First-principles data

CdSn2Te2Se (No. 5) by PET-OMat-S (machine-learned potential) -> mean atomic volume 30.0 A^3/atom
LaGeAl (P-6m2) by DFT (PBEsol) -> mass density 5.785 g/cm³, mean nearest-neighbour (NN) spacing 2.743 angstrom, lattice parameter along the a axis 4.286 angstrom, unit-cell parameter c 4.303 angstrom, ⟨d⟩ from the Ge site to its 3 NNs 2.475 angstrom
ScZr2 intermetallic (No. 139) by optB86b-vdW (remark: doubtful) -> average Fermi velocity 2.464 10⁵ m/s
alpha-V2O5 (Pmmn) by hybrid DFT (HSE06) (remark: doubtful: it relaxed to a cell whose proportions differ from the given one's by over 8%) -> mean atomic volume 13.8 A^3/atom; vs measured: volume = 12.91 Å³/atom (diffraction)